{"formula": "TiV2CN2", "sg": "#187", "case": "keeping the TiW2CN2 lattice", "xc": "GGA-PBEsol", "density of states within about 0.2 eV of the Fermi energy [states/eV per atom]": 0.673, "near-EF spin polarization [%]": -21.18, "largest atomic spin magnetic moment [μB]": 0.436, "ħω_p (directional average) [eV]": 3.165, "Drude ħω_p (ab-plane component) [eV]": 3.526, "unscreened plasma frequency along c [eV]": 2.275}
{"formula": "W7Ta", "sg": "#115", "xc": "r²SCAN", "density of states within about 0.2 eV of the Fermi energy [states/eV per atom]": 0.395, "G_Hill [GPa]": 131.3, "isotropic Young's modulus in the Voigt–Reuss–Hill (VRH) scheme [GPa]": 344.0, "elastic modulus C11 [GPa]": 600.8, "elastic modulus C12 [GPa]": 156.3, "elastic modulus C13 [GPa]": 153.1}
{"formula": "WCSi", "sg": "#107", "xc": "GGA-PBE", "density of states within about 0.2 eV of the Fermi energy [states/eV per atom]": 0.609, "average Fermi velocity [10⁵ m/s]": 4.952}
{"formula": "ordered Ta0.5Nb0.5", "sg": "#221", "xc": "PW91", "density of states within about 0.2 eV of the Fermi energy [states/eV per atom]": 1.521, "average Fermi velocity [10⁵ m/s]": 5.204, "G_Hill [GPa]": 46.18, "isotropic Young's modulus in the Voigt–Reuss–Hill (VRH) scheme [GPa]": 127.9, "elastic modulus C11 [GPa]": 256.7, "elastic modulus C12 [GPa]": 149.1}
{"formula": "Ta2RhAl5", "sg": "#123", "xc": "optB86b-vdW", "density of states within about 0.2 eV of the Fermi energy [states/eV per atom]": 0.586}
{"formula": "zirconium monosulfide", "sg": "#129", "case": "applied [100]–[001] shear of +6.75%", "xc": "GFN1-xTB (tight binding)", "remark": "doubtful: the cells may differ in a second way, such as a distortion that only some of them made, so their differences needn't come from the stated change", "density of states within about 0.2 eV of the Fermi energy [states/eV per atom]": 2.595, "average Fermi velocity [10⁵ m/s]": 0.756, "elastic strain energy [meV per atom]": -25.01, "shear stress σs [GPa]": -1.666}
{"formula": "RbBi2", "sg": "#227", "case": "keeping the KBi2 lattice", "xc": "optB88-vdW", "remark": "doubtful", "density of states within about 0.2 eV of the Fermi energy [states/eV per atom]": 0.315}
{"formula": "hcp yttrium", "sg": "#194", "case": "(11-20) plane strained biaxially by +0.75%", "xc": "GGA-PBEsol", "density of states within about 0.2 eV of the Fermi energy [states/eV per atom]": 1.976, "average Fermi velocity [10⁵ m/s]": 2.548, "ħω_p (directional average) [eV]": 4.046, "orientationally averaged ρλ figure of merit [10⁻¹⁶ Ω m²]": 10.10, "elastic strain energy [meV per atom]": 0.944, "average in-plane stress (tensile positive) [GPa]": 0.662}
{"formula": "VNb2N3", "sg": "P-6m2", "xc": "GGA-PBE", "density of states within about 0.2 eV of the Fermi energy [states/eV per atom]": 0.143}
{"formula": "antiperovskite MgCNi3", "case": "(001) plane strained biaxially by +2%", "xc": "r2SCAN+rVV10", "density of states within about 0.2 eV of the Fermi energy [states/eV per atom]": 0.843, "ħω_p (directional average) [eV]": 3.351, "Drude ħω_p (ab-plane component) [eV]": 3.372, "unscreened plasma frequency along c [eV]": 3.310, "orientationally averaged ρλ figure of merit [10⁻¹⁶ Ω m²]": 11.39, "in-plane ρλ product [10⁻¹⁶ Ω m²]": 11.20, "measured": "unstrained MgCNi3 (Pm-3m): plasma energy 2.11 eV (polycrystal, 300 K, Drude-Lorentz fit to infrared conductivity)"}
{"formula": "ε-dititanium nitride", "case": "uniaxial strain ∥ [110]: +0.8%", "xc": "GGA-PBE", "density of states within about 0.2 eV of the Fermi energy [states/eV per atom]": 0.480}
{"formula": "antiperovskite Ti3InC", "case": "keeping the Ti3AlC lattice", "xc": "LDA", "density of states within about 0.2 eV of the Fermi energy [states/eV per atom]": 0.640}
{"formula": "rock-salt lanthanum monosulfide", "sg": "#225", "case": "(001) plane strained biaxially by +2%", "xc": "PBE+D3(BJ)", "density of states within about 0.2 eV of the Fermi energy [states/eV per atom]": 0.596, "average Fermi velocity [10⁵ m/s]": 6.657, "elastic strain energy [meV per atom]": 12.96, "average in-plane stress (tensile positive) [GPa]": 4.152}
{"formula": "L12 LuAl3", "xc": "GGA-PBE", "density of states within about 0.2 eV of the Fermi energy [states/eV per atom]": 0.316, "average Fermi velocity [10⁵ m/s]": 7.881}
{"formula": "LaNi2Si2", "sg": "#139", "case": "keeping the LaNi2P2 lattice", "xc": "GGA-PBE", "density of states within about 0.2 eV of the Fermi energy [states/eV per atom]": 0.786}
{"formula": "alpha-Ti", "sg": "P63/mmc", "xc": "GGA-PBEsol", "density of states within about 0.2 eV of the Fermi energy [states/eV per atom]": 1.059, "average Fermi velocity [10⁵ m/s]": 2.601, "ħω_p (directional average) [eV]": 3.943, "Drude ħω_p (ab-plane component) [eV]": 3.912, "unscreened plasma frequency along c [eV]": 4.005, "orientationally averaged ρλ figure of merit [10⁻¹⁶ Ω m²]": 11.40, "measured": "plasma energy 2.52 eV (Drude fit by eye to infrared optical constants)"}
{"formula": "HfZrBSi", "sg": "#123", "case": "keeping the HfZrCSi lattice", "xc": "AM05", "density of states within about 0.2 eV of the Fermi energy [states/eV per atom]": 0.365, "average Fermi velocity [10⁵ m/s]": 7.031}
{"formula": "rock-salt scandium arsenide", "case": "(001) plane strained biaxially by -2%", "xc": "PW91", "density of states within about 0.2 eV of the Fermi energy [states/eV per atom]": 0.134}
{"formula": "ZrCu", "sg": "#129", "xc": "GGA-PBE", "density of states within about 0.2 eV of the Fermi energy [states/eV per atom]": 0.587, "average Fermi velocity [10⁵ m/s]": 4.955}
{"formula": "Ca3SiN", "sg": "#221", "case": "keeping the Ca3GeN lattice", "xc": "vdW-DF-C09", "density of states within about 0.2 eV of the Fermi energy [states/eV per atom]": 0.755}
{"formula": "HfZrCSi", "sg": "#123", "xc": "LDA", "density of states within about 0.2 eV of the Fermi energy [states/eV per atom]": 0.183, "average Fermi velocity [10⁵ m/s]": 4.268}
{"formula": "RuNbN", "sg": "P4/nmm", "xc": "r²SCAN", "density of states within about 0.2 eV of the Fermi energy [states/eV per atom]": 0.735, "ħω_p (directional average) [eV]": 4.081, "Drude ħω_p (ab-plane component) [eV]": 4.667, "unscreened plasma frequency along c [eV]": 2.532, "orientationally averaged ρλ figure of merit [10⁻¹⁶ Ω m²]": 12.67, "in-plane ρλ product [10⁻¹⁶ Ω m²]": 9.884}
{"formula": "W5Ti3", "sg": "#155", "xc": "GGA-PBEsol", "density of states within about 0.2 eV of the Fermi energy [states/eV per atom]": 1.096, "G_Hill [GPa]": 48.03, "isotropic Young's modulus in the Voigt–Reuss–Hill (VRH) scheme [GPa]": 134.8, "elastic modulus C11 [GPa]": 291.2, "elastic modulus C12 [GPa]": 199.5, "elastic modulus C13 [GPa]": 207.4}
{"formula": "WHfSi", "sg": "#107", "xc": "rSCAN", "density of states within about 0.2 eV of the Fermi energy [states/eV per atom]": 0.374, "average Fermi velocity [10⁵ m/s]": 4.433}